Cs2H2S (space group I4/mmm, No. 139) by r2SCAN meta-GGA => cell volume per atom 27.3 Å³/atom
calcite (CaCO3), under an applied pressure of 16 GPa by SevenNet-0+D3(BJ) (machine-learned potential) => cell volume per atom 10.5 Å³/atom [measured: CaCO3 (R-3c) at ambient pressure: volume = 12.26 Å³/atom (diffraction)]
BaMg4O5 (space group C2/m) by rigid-ion Morse (force field) => cell volume per atom 12.1 Å³/atom
tin selenide SnSe2 (space group I-42d, No. 122) by DFT (PBEsol) => cell volume per atom 30.2 Å³/atom [measured: SnSe2 (P-3m1): volume = 25.64 Å³/atom (diffraction)]
GeSi2 (space group P-3m1), +0.5% biaxial strain in the (0001) plane by WC => cell volume per atom 21.1 Å³/atom
V2Sn (space group I4/mmm), at 3 GPa by DFT-LDA => cell volume per atom 14.7 Å³/atom
CsLiTe (space group P4/nmm) by TPSS => cell volume per atom 36.2 Å³/atom
TlGaSSe (space group P63mc), +2.4% biaxial strain in the (0001) plane by HSE06+D3(BJ) => cell volume per atom 25.5 Å³/atom
ordered Mg0.25Zn0.75Te (space group P-4m2, No. 115) by SevenNet-l3i5 (machine-learned potential) => cell volume per atom 30.8 Å³/atom
Mo3SSe5 (space group P3m1, No. 156) by r²SCAN+rVV10 => cell volume per atom 20.1 Å³/atom
CsPbBr3 (space group R-3c), +3% biaxial strain in the (0001) plane by DFT-LDA => cell volume per atom 37.7 Å³/atom [measured: unstrained CsPbBr3 (Pnma): volume = 39.83 Å³/atom (diffraction)]
Cs4H2ClBr (space group P2/m), at 6 GPa by LAK => cell volume per atom 29.6 Å³/atom
lithium strontium copper fluoride LiSrCuF6 (space group P312, No. 149), under uniaxial strain of +2.25% in the [1-100] direction by r2SCAN meta-GGA => cell volume per atom 13.2 Å³/atom
intermetallic PtRh3 (space group Cmmm, No. 65) by optPBE-vdW => cell volume per atom 14.6 Å³/atom
mercury thallium lead chloride HgTl2PbCl4 (space group C2/m, No. 12), biaxial ε_∥ = -3%, (100) plane by DFT (PBEsol) => cell volume per atom 29.2 Å³/atom
intermetallic TiPt6Pd (space group P4/mmm, No. 123), biaxial ε_∥ = +2%, (001) plane by r2SCAN meta-GGA => cell volume per atom 15.3 Å³/atom
titanium chromium carbide Ti4CrC4 (space group I4/m, No. 87) by PET-OMat-S (machine-learned potential) => cell volume per atom 10.9 Å³/atom
GeAs4STe6 (space group P-3m1, No. 164) by r²SCAN+rVV10 => cell volume per atom 26.8 Å³/atom
chalcopyrite ZnSiP2 (space group I-42d, No. 122), under uniaxial strain of -3% in the [110] direction by AM05 => cell volume per atom 18.5 Å³/atom
Pb3TeO4I2 (space group Amm2, No. 38) by r²SCAN+rVV10 => cell volume per atom 22.1 Å³/atom
intermetallic AgYAl (space group P6_3/mmc, No. 194) by OFR2 => cell volume per atom 21.1 Å³/atom
Cs2Al2As2S (space group C2/m, No. 12), under an applied pressure of 4 GPa by WC => cell volume per atom 25.9 Å³/atom
intermetallic InNbCu4 (space group F-43m, No. 216) by HSE06 hybrid DFT => cell volume per atom 14.4 Å³/atom
Y3Ni2Au (space group P4/mmm) by r2SCAN meta-GGA => cell volume per atom 20.5 Å³/atom